Calculated properties

Formula, Space group, Case, Theory, Remark, Result, experiment
WMoTe4, C2/m, "sheet, 1 layer", PET-MAD-S 1.6 (machine-learned potential), doubtful: it includes the strain energy of another functional's geometry, ΔH_f -0.18 eV per atom, -
beta-tin-type indium(III) antimonide (100) surface, "I-4m2, #119", film thickness 14.5 Å, r²SCAN+SOC, -, DOS near E_F (about ±0.2 eV) 0.443 states/eV per atom, -
hexagonal close-packed yttrium (0001) surface, -, film thickness 11.1 Å, SevenNet-0 (machine-learned potential), -, surface energy per unit area 0.54 J/m^2, -
MgCdCl4, "P2/c, #13", -, PBE+D3(BJ), -, V/N 23.4 Å^3/atom, -
Bi2Sb2SeTe5, "Pm, #6", -, PBE+D3(BJ), -, ΔH_f -0.20 eV per atom, -
CaGa2GeTe, P63mc, "neutral Ga-on-Te antisite, 30-atom cell", DFT-PBEsol, -, DOS near E_F (about ±0.4 eV) 0.249 states/eV per atom, -
MgZnO2 (010) surface, "Cm, #8", film thickness 6.5 Å, HSE06@PBE, -, computed minimum vertical band gap 3.872 eV, "MgZnO2 (alloy, P63mc): band gap = 4.5 eV (film)"
rutile-type silicon dioxide, -, "nitrogen-for-oxygen substitution (N_{O}), doped with 12.5% nitrogen and biaxially strained by +1% in the (001) plane", revPBE, -, total spin magnetic moment of the cell 1 Bohr magnetons; largest local magnetic moment (spin contribution) 0.580 Bohr magnetons, -
Cs4RbCa2As3, "I4/mmm, #139", -, RPBE, doubtful: it includes the strain energy of another functional's geometry, alloy formation enthalpy from the I4/mmm parent compounds Rb5Ca2As3 and Cs5Ca2As3 1.829 meV/atom, -
BiSbSeTe2, -, "neutral missing antimony atom (V_{Sb}) in a sheet, 35-atom cell, chemical potentials of the pure elements", DFT-PBE, -, formation energy 2.42 eV, -
Ti2Pt3Se10, "P-3m1, #164", "neutral missing titanium atom (V_{Ti}), 45-atom cell, chemical potentials of the pure elements", PBE+D3(BJ), -, formation energy 5.21 eV, -
γ-titanium monoaluminide (101) surface, -, film thickness 6.9 Å, DFT (LDA), -, workfunction 4.51 eV, -
Cd3HgZnTe5, "R3m, #160", -, DFT-PBE, -, isotropic shear modulus μ (Hill approximation) 14.24 GPa; polycrystalline Young's modulus (Hill) 37.76 GPa; elastic stiffness c11 57.63 GPa; elastic stiffness c12 26.04 GPa; elastic stiffness c13 23.35 GPa, -
Zn5S3Se2, R3m, -, DFT (LDA), -, V/N 19.7 Å^3/atom, -
AgFeAs, P4/nmm, -, MACE-MPA-0 (machine-learned potential), -, isotropic shear modulus μ (Hill approximation) 28.72 GPa; polycrystalline Young's modulus (Hill) 79.26 GPa; elastic stiffness c11 167.1 GPa; elastic stiffness c12 77.47 GPa; elastic stiffness c13 81.72 GPa; elastic stiffness c33 172.8 GPa, -
W2SSe3, P3m1, "neutral W vacancy (next to 3 S and 3 Se), 24-atom cell, from the pure elements", DFT-PBEsol, doubtful: it includes the strain energy of another functional's geometry, formation energy 5.42 eV, -
In7Bi, P-6m2, "Pb substituting for In (site 3 of 3), 14.3% Pb", DFT-PBE, "doubtful: the k-mesh, or the interpolation on it, may be too coarse", DOS near E_F (about ±0.4 eV) 0.500 states/eV per atom, -
Bi4Sb2Te9, "P-1, #2", "germanium-for-antimony substitution (Ge_{Sb}), 1/4 substitution", rVV10, -, substitution energy E_sub 0.34 eV, -
Si2CGe, "R3m, #160", "neutral silicon-on-carbon antisite (Si_{C}) (next to 3 Ge and 1 Si), 32-atom cell, chemical potentials of the pure elements", PBE+D3(BJ), -, formation energy -0.34 eV, -
Au, Fm-3m, "(111) surface, 4.7 Å film", MS2, -, workfunction 5.38 eV, "work function = 5.3 eV (single crystal, (111) face)"
TiMoAl6, "C2/m, #12", "neutral molybdenum-on-aluminum antisite (Mo_{Al}) (next to 8 Al, 2 Mo and 2 Ti), 24-atom cell, chemical potentials of the pure elements", DFT-r2SCAN, -, formation energy 1.46 eV, -
CoCuAl3 (11-20) surface, "P3m1, #156", film thickness 4.0 Å, MACE-MPA-0 (machine-learned potential), -, surface energy per unit area 1.42 J/m^2, -
WMoS2Se2, P-6m2, "Br substituting for S, 1 in 8", DFT (LDA), doubtful: it includes the strain energy of another functional's geometry, substitution energy E_sub 1.72 eV, -
HfTiSe4, "P-3m1, #164", "neutral hafnium self-interstitial (Hf_{i}), 24-atom cell, chemical potentials of the pure elements", rVV10, doubtful: it includes the strain energy of another functional's geometry, formation energy -0.98 eV, -
PdMg3, Pm-3m, "(111) surface, 12.0 Å film", DFT-PBE, doubtful: it includes the strain energy of another functional's geometry, surface energy per unit area 0.80 J/m^2, -
dipalladium silicide (Pd2Si), "I4/mmm, #139", "neutral silicon self-interstitial (Si_{i}), 24-atom supercell at +1.5% (001) epitaxial strain", LAK, -, DOS near E_F (about ±0.4 eV) 0.433 states/eV per atom, -
Al3PAsSb, "Cm, #8", "neutral missing antimony atom (V_{Sb}), 36-atom supercell", SCAN, -, total spin magnetic moment of the cell 1 Bohr magnetons; largest local magnetic moment (spin contribution) 0.118 Bohr magnetons, -
titanium orthosilicate (TiSiO4), "Cmmm, #65", "boron-for-silicon substitution (B_{Si}), 1/4 substitution", DFT-PBEsol, doubtful, substitution energy E_sub 4.25 eV, -
Cd2Zn3S3Se2 (11-20) surface, "R3m, #160", film thickness 3.9 Å, DFT-PBEsol, -, ionization energy 5.96 eV, -
Zn3SeTe2, P3m1, -, PET-MAD-S 1.6 (machine-learned potential), -, V/N 26.6 Å^3/atom, -
Zn4Se3Te, P3m1, "Cl substituting for Se (site 1 of 3), 8.33% Cl", DFT-r2SCAN, -, cell length a 4.114 Å; unit cell dimension c 13.38 Å; mean dopant-site bond length (CN = 4) 2.624 Å; relative variation of the volume per atom 1.373 %, -
Ti2HfCN2 (010) surface, "Imm2, #44", film thickness 8.7 Å, DFT-PBEsol, -, ⟨d_NN⟩ 2.076 Å; z_max − z_min of the slab's atomic positions 6.613 Å; shortest interatomic contact 1.988 Å, -